MS2 predicts that tetragonal MgNaKTe2 (I-4m2) has a direction-averaged hole mass mh (harmonic mean) of 0.781 m_0. HSE06 hybrid DFT predicts that GeBi2Te4 (R-3m) (+0.75% uniaxial strain along [1-100]) has a calculated lowest direct bandgap of 1.026 eV. When unstrained GeBi2Te4 (R-3m) is measured, the band gap is 0.2 eV. r2SCAN meta-GGA predicts that tetragonal Ga2ZnS4 (I-42m) has an average volume per atom of 20.8 Å³/atom. LC-ωPBE predicts that trigonal BiLuO2S (P3m1) has a calculated electronic band gap of 7.66 eV. PBEsol+SOC predicts that TaNiCo4 (F-43m) has a density of electronic states g(E) within roughly 0.2 eV on either side of the Fermi level of 1.755 states/eV per atom, a maximum site-projected spin moment of 1.060 Bohr magnetons and a magnitude of the largest atomic orbital magnetic moment of 0.077 Bohr magnetons. r²SCAN+SOC gives CuAgAl2Se2Te2 (P1) an average volume per atom of 25.9 Å³/atom. HLE16 gives half-Heusler BiCoHf (remark: doubtful) a mean high-frequency relative permittivity of 22.49 and a mean long-wavelength refractive index of 4.742. PET-OMAD-S (machine-learned potential) gives orthorhombic AlCu (Pmma) (with the lattice vectors of AgAl) a highest phonon frequency at q = 0 for the cell used in the calculation of 193.6 cm⁻¹.